Task: estimate the r2SCAN meta-GGA result for a neutral N monovacancy (next to 3 Hf and 3 Nb) in C1 Hf3 N4 Nb2 (No. 166) (40-site supercell, all Δμ = 0 relative to the elemental phases) (remark: doubtful: it includes the strain energy of another functional's geometry).
Answer: ΔEf 2.20 eV

Q: What does r2SCAN meta-GGA give for Ag1 Au4 Cu1 Sn6 (No. 146)?
A: The volumetric mass density is 10.37 g cm⁻³, the avg. NN distance rNN is 2.745 Å, the a-axis lattice constant is 7.497 Å, the c is 16.49 Å, the average distance from Au to its 8 nearest neighbors is 2.844 Å and the average distance from Ag to its 8 nearest neighbors is 2.845 Å.

Task: estimate the WC result for a (100) film of TiSi (about 10 Å thick).
Answer: work function φ 2.71 eV

Q: What does DFT (PBEsol) give for a neutral Li antisite on the In site in In1 Li1 N4 Ta2 (No. 119) (32-atom supercell)?
A: The mean outward relaxation of the nearest neighbours around the defect is -0.008 Å and the maximum atomic displacement in the host lattice is 0.206 Å.

Q: What does RPBE give for the (110) Mo4 W1 surface (No. 87) (thickness t = 9.9 Å) (remark: doubtful: it includes the strain energy of another functional's geometry)?
A: The E_surf is 3.08 J m-2.

Q: What does PET-OMat-S (machine-learned potential) give for an Al-for-Sn substitution in Ge3 Si2 Sn1 (No. 156) (1/4 substitution)?
A: The energy of substitution is -0.28 eV.

Q: What does DFT (PBEsol) give for a S-for-N substitution (site 2 of 2) in As1 Ga2 N1 (No. 156) (1/8 substitution)?
A: The a-axis lattice constant is 3.673 Å, the c is 11.92 Å, the avg. dopant–NN distance (4 neighbors) is 2.457 Å and the volumetric strain based on volume per atom is 4.987 %.

Q: What does WC give for a thin film exposing the (110) face of Al1 Ni1 (approx. thickness 12 Å, Fe instead of the outermost Al)?
A: The density of states within about 0.2 eV of the Fermi energy is 0.665 states/eV per atom, the electron spin polarization in an energy window around EF is -39.84 % and the maximum spin magnetic moment on a single atom is 3.029 μ_B.

Q: What does DFT-LDA give for a neutral Pb monovacancy in Pb2 S1 Se1 (No. 166) (28-atom supercell)?
A: The calculated widest gap in the density of states around EF is 0.362 eV and the calculated electronic gap between occupied and empty levels is 0.000 eV.
In experiments on undoped PbS0.5Se0.5 (alloy, Fm-3m), the band gap is 0.33 eV (300 K).

Q: What does DFT (PBEsol) give for the (0001) O3 Sc2 surface (No. 167) (thickness t = 4.7 Å)?
A: The IP is 3.97 eV.

Task: estimate the DFT (PBEsol) result for beta-Si3N4.
Answer: a-axis lattice constant 7.627 Å, c 2.911 Å, volumetric mass density 3.177 g cm⁻³, avg. NN distance rNN 1.737 Å and min. internuclear distance 1.734 Å
Experiment gives Si3N4 (P63/m) a = 7.595 Å (β) and a density of 3190 kg/m³, or 3.19 g/cm³ (β, theoretical pore-free density).

Task: estimate the DFT (PBE) result for the (10-10) In1 N1 surface (thickness t = 6.1 Å).
Answer: IP 5.13 eV

Q: What does DFT (PBE) give for the (110) surface of zinc-blende SiGe (F-43m) (21.8 Å film, hydrogen-capped)?
A: The γ (relative to bulk and molecular H2) is 0.243 J m-2.

Q: What does PBE+D3(BJ) give for a neutral Ge monovacancy in alpha-quartz GeO2 (27-atom supercell)?
A: The calculated widest gap in the density of states around EF is 1.538 eV and the calculated electronic gap between occupied and empty levels is 0.279 eV.
As measured, undoped GeO2 (hexagonal, quartz type, P3121) has a band gap of 6.6 eV.

Task: estimate the PET-MAD-S 1.6 (machine-learned potential) result for TaAsP (Cm).
Answer: Hill-averaged shear modulus GH 88.24 GPa, Young's modulus (Voigt–Reuss–Hill average) 217.6 GPa and highest Γ-point phonon frequency of the simulation cell 391.2 cm-1

Q: What does DFT (PBE) give for Ba1 Bi1 Sb5 Sr1 (No. 123) (remark: doubtful: the cell and its end members may not have kept one structure)?
A: The ΔE_mix vs. P4/mmm BaSrBi6 and P4/mmm BaSrSb6 is -1.309 meV/atom.

Task: estimate the DFT (PBE) result for a neutral Al antisite on the Ga site in Al2 Ga1 N3 (No. 156) (+2% biaxial strain in the (0001) plane (cubic {111}), 24-atom supercell).
Answer: mean outward relaxation of the nearest neighbours around the defect -0.052 Å and maximum atomic displacement in the host lattice 0.057 Å

Task: estimate the DFT (PBEsol) result for neutral Cu at an interstitial site in Hg1 Se1 Te1 Zn1 (No. 160) (28-site supercell, all Δμ = 0 relative to the elemental phases) (remark: doubtful).
Answer: ΔEf 1.01 eV

Task: estimate the GFN1-xTB (tight binding) result for As1 Ga4 P3 (No. 38).
Answer: average volume per atom 22.8 Å3/atom

Task: estimate the DFT (PBE) result for a neutral Si antisite on the Ge site (3-fold site) in C4 Ge2 Si5 Sn1 (No. 156) (48-atom supercell).
Answer: mean outward relaxation of the nearest neighbours around the defect -0.028 Å and maximum atomic displacement in the host lattice 0.051 Å

Task: estimate the PBE+D3(BJ) result for a 2D sheet of I4 Pb1 Sn1 (No. 10) (N = 3 layers).
Answer: avg. NN distance rNN 3.198 Å, out-of-plane distance between the outermost atoms 17.78 Å and avg. interlayer spacing 6.991 Å

Q: What does MACE-MPA-0+D3(BJ) (machine-learned potential) give for Ge2 Hf1 O8 Zr1 (No. 119)?
A: The elastic stiffness coefficient c44 is 79.24 GPa, the highest Γ-point phonon frequency of the simulation cell is 868.3 cm-1, the Poisson's ratio (Hill) is 0.329, the longitudinal wave velocity of the polycrystalline aggregate is 6.988 km/s, the speed of sound (shear waves, polycrystal) is 3.529 km/s and the θD^el is 516.4 K.

Task: estimate the DFT (PBEsol) result for a 2D sheet of Cu4 O3 S1 (remark: doubtful).
Answer: ΔEf -0.25 eV/atom

Task: estimate the r2SCAN meta-GGA result for the (100) C1 Ge1 Si2 surface (No. 31) (thickness t = 6.7 Å).
Answer: calculated energy band gap 0.48 eV

Q: What does DFT (PBE) give for the (110) Ge1 Si1 W1 surface (No. 107) (thickness t = 9.2 Å)?
A: The work function φ is 4.35 eV.

Q: What does rev-vdW-DF2 give for a neutral O vacancy in CrOBr (Pmmn) (24-atom cell)?
A: The mean outward relaxation of the nearest neighbours around the defect is -0.005 Å and the maximum atomic displacement in the host lattice is 0.080 Å.

Task: estimate the DFT (PBEsol) result for Co1 Hf6 Ni3 Si6 (No. 8).
Answer: average volume per atom 14.8 Å3/atom

Task: estimate the DFT (PBEsol) result for the (100) surface of BaCa2As2 (Cmc21) (4.6 Å film).
Answer: CBM depth below vacuum 2.39 eV

Task: estimate the DFT (PBEsol) result for the (11-20) surface of R8 Ge (R-3) (11.1 Å film, hydrogen-capped).
Answer: CBM depth below vacuum 3.95 eV

Task: estimate the rVV10 result for a 2D sheet of O4 Pb3 Sn1 (No. 107) (N = 2 layers) (remark: doubtful).
Answer: CBM depth below vacuum 2.26 eV

Task: estimate the PET-MAD-S 1.6 (machine-learned potential) result for a neutral Ti vacancy (site 1 of 2) in HfZrTi2N4 (I-4m2) (32-atom cell, from the pure elements).
Answer: ΔEf 2.42 eV

Q: What does r2SCAN meta-GGA give for TiMoN2 (P3m1)?
A: The density of states within about 0.4 eV of the Fermi energy is 0.415 states/eV per atom, the electron spin polarization in an energy window around EF is -8.89 % and the maximum spin magnetic moment on a single atom is 0.486 μ_B.